Measurements on Ca2NiO6W (P21/c) find an ordered moment of 1.94 μB (for Ni, 10 K, neutron powder diffraction). Within r2SCAN, tetragonal Ca₂NiO₆W [I4/m, tetragonal] is found to have a largest local magnetic moment (spin contribution) of 1.672 μ_B.
Within LDA+SOC, cubic LaN [Fm-3m, cubic] (using the PrN cell parameters) is found to have a calculated band-gap energy of 0.00 eV.